Calculated properties

Task: estimate the optB88-vdW result for SnHgS2 (R3m, #160).
Answer: average volume per atom 27.4 Å^3/atom

Task: estimate the r²SCAN result for NiAu4Li (P4/mmm).
Answer: calculated band gap 0.00 eV

Q: What does HSE06 give for Sc5InN6 (Pmmm)?
A: The unit-cell edge length a is 3.197 angstrom, the b is 4.517 angstrom, the lattice parameter c is 9.563 angstrom, the crystallographic density D_x is 5.093 g/cm³ and the mean nearest-neighbour (NN) spacing is 2.238 angstrom.

Task: estimate the SCAN result for MgSn3 (Pm-3m, #221) (remark: doubtful).
Answer: density of states within about 0.2 eV of the Fermi energy 0.451 states/eV per atom and Fermi velocity averaged over the Fermi surface 8.476 10⁵ m/s

Q: What does r²SCAN give for monoclinic HfO2 (P21/c, #14) (-1.2% uniaxial strain along [100])?
A: The min. optical phonon freq. at Γ (imag. as negative) is 123.7 cm⁻¹, the lattice thermal conductivity (κ_xx + κ_yy + κ_zz)/3 at room temperature is 13.23 W/mK and the κ_l,avg (300 K, no isotope scattering) is 13.29 W/mK.
In experiments on unstrained HfO2 (monoclinic, P21/c), the thermal conductivity is 1.14 W/(m K).

Q: What does MGGAC give for MgZnO2 (I41/amd, #141) (-2.4% uniaxial strain along [001])?
A: The calculated band gap is 3.09 eV.
Measurements on MgZnO2 (alloy, P63mc) find a band gap of 4.5 eV (film).

Task: estimate the PET-OMat-S (machine-learned potential) result for Na8Se3S (Pm-3m, #221).
Answer: enthalpy of formation -1.07 eV/atom

Q: What does HISS give for Co2AlSi (Fm-3m, #225) (+1.6% biaxial strain in the (110) plane)?
A: The average volume per atom is 10.9 Å^3/atom.

Q: What does PET-MAD-S 1.6 (machine-learned potential) give for Pt3Li2 (P-3m1)?
A: The enthalpy of formation is -0.50 eV/atom.

Task: estimate the MACE-MPA-0 (machine-learned potential) result for Zn2Cd2STe3 (C2, #5).
Answer: average volume per atom 30.2 Å^3/atom

Q: What does PBEsol give for Fe5MoGe2 (P-4m2)?
A: The density of states within about 0.4 eV of the Fermi energy is 0.850 states/eV per atom, the spin polarisation in the vicinity of the Fermi level is -14.07 %, the modulus of rigidity (Hill average) is 83.67 GPa, the E_VRH is 220.8 GPa, the highest zone-center phonon frequency of the computed cell is 348.9 cm⁻¹ and the highest spin moment of any atom is 2.121 Bohr magnetons.

Q: What does revTPSS give for Sc2In2YN5 (R-3m, #166) (remark: doubtful: it includes the strain energy of another functional's geometry)?
A: The enthalpy of formation is -1.06 eV/atom.